Task: estimate the GGA-PBE result for Co1 Pd1 (P3m1, no. 156) (+1% biaxial strain in the (11-20) plane).
Answer: near-Fermi-level density of states (DOS, window half-width ≈ 0.2 eV) 1.206 states/eV per atom, spin polarization P close to the Fermi level -64.00 %, maximum site-projected spin moment 2.001 Bohr magnetons, E(ε) − E(0) 2.151 meV atom⁻¹ and average in-plane stress (tensile positive) 2.862 GPa
In experiments on unstrained Co1 Pd1 (alloy, Fm-3m), the ordered moment is 2 μB (for Co, neutron diffuse scattering).

Q: What does vdW-DF-C09 give for Hf2 S3 Se1 (P3m1, no. 156) (remark: doubtful)?
A: The near-Fermi-level density of states (DOS, window half-width ≈ 0.2 eV) is 0.139 states/eV per atom.

Q: What does r²SCAN give for Au3 In2 Sn1 (C2/m, no. 12)?
A: The near-Fermi-level density of states (DOS, window half-width ≈ 0.2 eV) is 0.270 states/eV per atom.

Task: estimate the WC result for Bi1 Ca4 Sn1 (P4mm, no. 99) (on the lattice of Ca4AlBi).
Answer: near-Fermi-level density of states (DOS, window half-width ≈ 0.2 eV) 0.767 states/eV per atom

Q: What does LDA give for Ir1 Pt1 W2 (Pmm2, no. 25)?
A: The near-Fermi-level density of states (DOS, window half-width ≈ 0.2 eV) is 0.493 states/eV per atom and the mean carrier speed at the Fermi energy is 5.402 10⁵ m/s.

Task: estimate the PW91 result for Hf1 Si4 Ti3 (Pm, no. 6) (+2% biaxial strain in the (001) plane).
Answer: near-Fermi-level density of states (DOS, window half-width ≈ 0.2 eV) 0.317 states/eV per atom, E(ε) − E(0) 10.23 meV atom⁻¹ and average in-plane stress (tensile positive) 5.049 GPa

Q: What does GGA-PBE give for Co1 Ge2 Pt2 (Amm2, no. 38) (at 2.5 GPa)?
A: The near-Fermi-level density of states (DOS, window half-width ≈ 0.2 eV) is 0.534 states/eV per atom.

Q: What does r²SCAN give for Ba1 Mn1 S3 (P6₃/mmc, no. 194)?
A: The near-Fermi-level density of states (DOS, window half-width ≈ 0.2 eV) is 0.072 states/eV per atom, the spin polarization P close to the Fermi level is -45.68 % and the maximum site-projected spin moment is 2.985 Bohr magnetons.

Task: estimate the rev-vdW-DF2 result for C1 Ge1 Pb2 (P4̄m2, no. 115).
Answer: near-Fermi-level density of states (DOS, window half-width ≈ 0.2 eV) 0.352 states/eV per atom and mean carrier speed at the Fermi energy 4.070 10⁵ m/s

Task: estimate the GGA-PBE result for C5 Ta3 W2 (Immm, no. 71) (+1% biaxial strain in the (001) plane, other dimensions held).
Answer: near-Fermi-level density of states (DOS, window half-width ≈ 0.2 eV) 0.412 states/eV per atom, E(ε) − E(0) 5.431 meV atom⁻¹ and average in-plane stress (tensile positive) 7.705 GPa

Task: estimate the WC result for C2 Nb1 Ta1 (R3̄m, no. 166) (+3% uniaxial strain along [11-20]).
Answer: near-Fermi-level density of states (DOS, window half-width ≈ 0.2 eV) 0.349 states/eV per atom and mean carrier speed at the Fermi energy 7.284 10⁵ m/s

Task: estimate the GGA-PBE result for B2 Co1 Ni1 (P2₁/m, no. 11) (-2.4% uniaxial strain along [001], other dimensions held).
Answer: near-Fermi-level density of states (DOS, window half-width ≈ 0.2 eV) 0.450 states/eV per atom

Q: What does PBE+D3(BJ) give for Ga1 S1 (P6₃/mmc, no. 194) (started as wurtzite)?
A: The near-Fermi-level density of states (DOS, window half-width ≈ 0.2 eV) is 0.372 states/eV per atom and the mean carrier speed at the Fermi energy is 6.653 10⁵ m/s.

Task: estimate the GGA-PBEsol result for C1 In1 Sc1 Ti1 (P6̄m2, no. 187) (+1.8% shear strain between [0001] and [11-20]).
Answer: near-Fermi-level density of states (DOS, window half-width ≈ 0.2 eV) 0.622 states/eV per atom, E(ε) − E(0) 0.978 meV atom⁻¹ and τ 1.058 GPa

Q: What does GGA-PBE give for Mo3 N4 Ti1 (P6̄m2, no. 187) (+1.5% biaxial strain in the (0001) plane, other dimensions held)?
A: The near-Fermi-level density of states (DOS, window half-width ≈ 0.2 eV) is 0.483 states/eV per atom, the E(ε) − E(0) is 9.679 meV atom⁻¹ and the average in-plane stress (tensile positive) is 10.21 GPa.

Q: What does GFN1-xTB (tight binding) give for FeTi2S2Se2 (C2/m) (at 20 GPa) (remark: doubtful: it relaxed to a cell whose proportions differ from the given one's by over 8%)?
A: The near-Fermi-level density of states (DOS, window half-width ≈ 0.2 eV) is 1.429 states/eV per atom.

Q: What does PBE+D3(BJ) give for C1 Pb1 Sn1 V1 (Pmm2, no. 25)?
A: The near-Fermi-level density of states (DOS, window half-width ≈ 0.2 eV) is 0.668 states/eV per atom.

Task: estimate the r²SCAN result for Al1 Cu1 Nb1 Ru1 (Pmmm, no. 47) (+2.4% biaxial strain in the (001) plane, other dimensions held).
Answer: near-Fermi-level density of states (DOS, window half-width ≈ 0.2 eV) 0.468 states/eV per atom, mean carrier speed at the Fermi energy 5.259 10⁵ m/s, E(ε) − E(0) 24.21 meV atom⁻¹ and average in-plane stress (tensile positive) 10.70 GPa

Q: What does optB86b-vdW give for Si1 Ti1 (Cmmm, no. 65) (+1% biaxial strain in the (010) plane)?
A: The near-Fermi-level density of states (DOS, window half-width ≈ 0.2 eV) is 0.546 states/eV per atom, the mean carrier speed at the Fermi energy is 4.394 10⁵ m/s, the E(ε) − E(0) is 1.303 meV atom⁻¹ and the average in-plane stress (tensile positive) is 1.801 GPa.

Task: estimate the AM05 result for Al1 Mn1 Ni1 Sn1 (F4̄3m, no. 216).
Answer: near-Fermi-level density of states (DOS, window half-width ≈ 0.2 eV) 0.752 states/eV per atom, mean carrier speed at the Fermi energy 2.828 10⁵ m/s, spin polarization P close to the Fermi level -65.20 % and maximum site-projected spin moment 3.210 Bohr magnetons

Q: What does GGA-PBE give for Bi1 Cd1 Cr1 Se6 Sr1 (F4̄3m, no. 216)?
A: The near-Fermi-level density of states (DOS, window half-width ≈ 0.2 eV) is 0.954 states/eV per atom, the spin polarization P close to the Fermi level is 30.21 % and the maximum site-projected spin moment is 2.494 Bohr magnetons.

Task: estimate the LDA result for a freestanding sheet of O6 Re1 W1 (+1% biaxial strain in its plane).
Answer: near-Fermi-level density of states (DOS, window half-width ≈ 0.2 eV) 0.261 states/eV per atom

Q: What does SCAN give for Ga1 Sc2 (P6₃/mmc, no. 194)?
A: The near-Fermi-level density of states (DOS, window half-width ≈ 0.2 eV) is 1.314 states/eV per atom.

Task: estimate the GGA-PBE result for Ti1 W4 (Fmmm, no. 69) (+1.6% biaxial strain in the (001) plane).
Answer: near-Fermi-level density of states (DOS, window half-width ≈ 0.2 eV) 0.702 states/eV per atom, E(ε) − E(0) 11.64 meV atom⁻¹ and average in-plane stress (tensile positive) 6.825 GPa